{"compound": "half-Heusler PtYSb", "experiment": "volume = 23.05 Å³/atom (diffraction)", "method": "MS2", "cell volume per atom [Å³ per atom]": 23.4}
{"compound": "β-CdTeO3", "space_group": "Pnma", "experiment": "volume = 14.95 Å³/atom (293 K, diffraction)", "method": "rVV10", "cell volume per atom [Å³ per atom]": 15.5}
{"compound": "orthorhombic CrAs", "experiment": "volume = 15.57 Å³/atom (diffraction)", "method": "r2SCAN0", "cell volume per atom [Å³ per atom]": 17.1}
{"compound": "Pd", "space_group": "Fm-3m", "experiment": "volume = 14.71 Å³/atom (diffraction)", "method": "DFT-r2SCAN", "cell volume per atom [Å³ per atom]": 15.0}
{"compound": "Cr5Ge3", "space_group": "I4/mcm", "method": "MACE-MPA-0 (a learned potential that was trained on PBE), at its own relaxed structure and not DFT's", "cell volume per atom [Å³ per atom]": 13.0}
{"compound": "3C-SiC", "experiment": "volume = 10.35 Å³/atom (diffraction)", "method": "B3LYP", "cell volume per atom [Å³ per atom]": 10.5}
{"compound": "Ga3Co", "space_group": "P42/mnm", "experiment": "volume = 15.64 Å³/atom (diffraction)", "method": "LAK", "cell volume per atom [Å³ per atom]": 16.4}
{"compound": "spinel Rh2CuS4", "space_group": "Fd-3m", "experiment": "volume = 16.76 Å³/atom (diffraction)", "method": "OFR2", "cell volume per atom [Å³ per atom]": 16.6}
{"compound": "GdB6", "space_group": "Pm-3m", "experiment": "volume = 9.93 Å³/atom (diffraction)", "method": "LAK", "cell volume per atom [Å³ per atom]": 9.9}
{"compound": "beta-RuP4", "space_group": "P-1", "experiment": "volume = 15.44 Å³/atom (diffraction)", "method": "r2SCAN0", "cell volume per atom [Å³ per atom]": 15.3}
{"compound": "hcp Tc", "space_group": "P63/mmc", "experiment": "volume = 14.30 Å³/atom (diffraction)", "method": "BEEF-vdW", "cell volume per atom [Å³ per atom]": 14.5}
{"compound": "orthorhombic CrB", "experiment": "volume = 8.50 Å³/atom (diffraction)", "method": "PET-OMATPES (a learned potential that was trained on r2SCAN), at its own relaxed structure and not DFT's", "cell volume per atom [Å³ per atom]": 8.2}
{"compound": "rock-salt NaH", "experiment": "volume = 14.53 Å³/atom (diffraction)", "method": "rVV10", "cell volume per atom [Å³ per atom]": 13.7}
{"compound": "Al4BaSe7", "space_group": "Pc", "experiment": "volume = 25.32 Å³/atom (93 K, diffraction)", "method": "SCAN", "cell volume per atom [Å³ per atom]": 26.6}
{"compound": "VInO4", "space_group": "Cmcm", "experiment": "volume = 13.53 Å³/atom (diffraction)", "method": "PBE0", "cell volume per atom [Å³ per atom]": 13.6}
{"compound": "Co2Si", "space_group": "Pnma", "experiment": "volume = 10.89 Å³/atom (diffraction)", "method": "revPBE+D3", "cell volume per atom [Å³ per atom]": 10.1}
{"compound": "In3La", "space_group": "Pm-3m", "method": "DFT-r2SCAN", "cell volume per atom [Å³ per atom]": 27.1}
{"compound": "BeTe", "space_group": "F-43m", "method": "AM05", "cell volume per atom [Å³ per atom]": 22.2}
{"compound": "LiZnN", "space_group": "F-43m", "experiment": "volume = 9.67 Å³/atom (diffraction)", "method": "PBE+D3", "cell volume per atom [Å³ per atom]": 9.5}
{"compound": "La3Te4", "space_group": "I-43d", "experiment": "volume = 31.88 Å³/atom (diffraction)", "method": "B3LYP", "cell volume per atom [Å³ per atom]": 34.1}
{"compound": "CsCl-type OsTi", "experiment": "volume = 14.61 Å³/atom (diffraction)", "method": "revPBE+D3", "cell volume per atom [Å³ per atom]": 14.2}
{"compound": "CdEuGeS4", "space_group": "Ama2", "method": "r2SCANh", "cell volume per atom [Å³ per atom]": 24.3}
{"compound": "Fe2P-type Pt2Ge", "space_group": "P-62m", "method": "SCAN", "cell volume per atom [Å³ per atom]": 15.1}
{"compound": "NbCsB2O6", "space_group": "Pmn21", "experiment": "volume = 14.58 Å³/atom (diffraction)", "method": "rev-vdW-DF2", "cell volume per atom [Å³ per atom]": 14.7}